DFT (r2SCAN) run on Ag3ZrTe4 (Pm) finished: bulk modulus K = 34 GPa
r²SCAN+rVV10 run on SbAs3Te6 (P2_1/m, no. 11) finished: bulk modulus K = 25 GPa
DFT (r2SCAN) run on ZrNiSi (Pnma, no. 62) finished: bulk modulus K = 173 GPa
DFT (r2SCAN) run on Sr4NdMn5O15 (C2/m, no. 12) finished: bulk modulus K = 190 GPa
r²SCAN+rVV10 run on Sc2SnN (P6_3/mmc, no. 194) finished: bulk modulus K = 121 GPa
r²SCAN+rVV10 run on CdBeS2 (I-42d, no. 122) finished: bulk modulus K = 79 GPa
DFT (r2SCAN) run on YNi3 (R-3m) finished: bulk modulus K = 144 GPa
DFT (r2SCAN) run on PtTe5 (P-3m1, no. 164) finished: bulk modulus K = 22 GPa
DFT (r2SCAN) run on Ba4Mo3O10 (I4/mmm, no. 139) finished: bulk modulus K = 151 GPa
DFT (r2SCAN) run on La3Nb8O24 (C2/m, no. 12) finished: bulk modulus K = 193 GPa
DFT (r2SCAN) run on Zr6ZnO (P-1, no. 2) finished: bulk modulus K = 112 GPa
DFT (r2SCAN) run on Mn3Pd7 (C2/m, no. 12) finished: bulk modulus K = 157 GPa
DFT (r2SCAN) run on CaTiF6 (Fm-3m) finished: bulk modulus K = 64 GPa; vs measured: bulk modulus 29 GPa (powder, 295 K, high-pressure X-ray diffraction)
r²SCAN+U run on CoTe2O5 (Pnma, no. 62) finished: bulk modulus K = 52 GPa
DFT (r2SCAN) run on KTlSe3 (P21/c) finished: bulk modulus K = 17 GPa
DFT (r2SCAN) run on Tb5GeSi2 (Cmcm, no. 63) finished: bulk modulus K = 74 GPa
DFT (r2SCAN) run on Ca5Al2 (R-3m, no. 166) finished: bulk modulus K = 29 GPa
DFT (r2SCAN) run on ilmenite KSbO3 finished: bulk modulus K = 77 GPa
DFT (r2SCAN) run on Hf2Ta2C3 (R-3m, no. 166) finished: bulk modulus K = 256 GPa
DFT (r2SCAN) run on CoSn8 (P-62m, no. 189) finished: bulk modulus K = 50 GPa
DFT (PBEsol) run on CeNd2Os2 (Immm, no. 71) finished: bulk modulus K = 103 GPa
r²SCAN+U run on Li2Ni3RhO8 (C2/m, no. 12) finished: bulk modulus K = 133 GPa
r²SCAN+U run on La4MgMo2O12 (P-1, no. 2) finished: bulk modulus K = 145 GPa
DFT (r2SCAN) run on Cs3Mg2Cl7 (I4/mmm) finished: bulk modulus K = 25 GPa